Computed values

1. Mo4Se7Te (Cm): optB88-vdW (remark: without LO-TO splitting) highest zone-center phonon 320 cm⁻¹
2. Pt2CuAl6 (I4/mmm), +1.5% biaxial strain in the (001) plane, other dimensions held: EAM (force field) (remark: without LO-TO splitting) highest zone-center phonon 272 cm⁻¹
3. Ti4AlGeC2 (P-6m2): PET-OMat-S (machine-learned potential) (remark: without LO-TO splitting) highest zone-center phonon 639 cm⁻¹
4. GeSi2 (P-3m1), +1% biaxial strain in the (0001) plane: DFT (LDA) (remark: without LO-TO splitting) highest zone-center phonon 497 cm⁻¹
5. SnHf3O8 (P-43m): DFT-PBEsol (remark: without LO-TO splitting) highest zone-center phonon 713 cm⁻¹
6. zinc-blende CdSe (F-43m), +3% uniaxial strain along [001]: PET-OMat-S (machine-learned potential) (remark: without LO-TO splitting) highest zone-center phonon 156 cm⁻¹; vs measured: unstrained CdSe (zincblende, F-43m): zone-centre TO phonon = 169 cm⁻¹ (300 K)
7. K8SeO3 (Pm-3m): PBE+D3(BJ) (remark: without LO-TO splitting) highest zone-center phonon 243 cm⁻¹
8. AlGaB2N4 (Cm), +3% uniaxial strain along [001], other dimensions held: DFT-PBEsol (remark: without LO-TO splitting) highest zone-center phonon 966 cm⁻¹
9. InC (P63/mmc): CHGNet 0.3.0 (machine-learned potential) (remark: without LO-TO splitting) highest zone-center phonon 439 cm⁻¹
10. hcp Co (P63/mmc), +1.2% biaxial strain in the (0001) plane: DFT-PBEsol (remark: without LO-TO splitting) highest zone-center phonon 267 cm⁻¹
11. ordered AlP0.8As0.2 (R3m): SevenNet-l3i5+D3(BJ) (machine-learned potential) (remark: without LO-TO splitting) highest zone-center phonon 441 cm⁻¹
12. Cu2O (Pn-3m), -1.5% uniaxial strain along [001]: PBE+D3(BJ) (remark: without LO-TO splitting) highest zone-center phonon 648 cm⁻¹; vs measured: unstrained Cu2O (cuprite, Pn-3m): highest zone-centre phonon = 605 cm⁻¹ (single crystal, infrared reflectance with Kramers-Kronig transformation)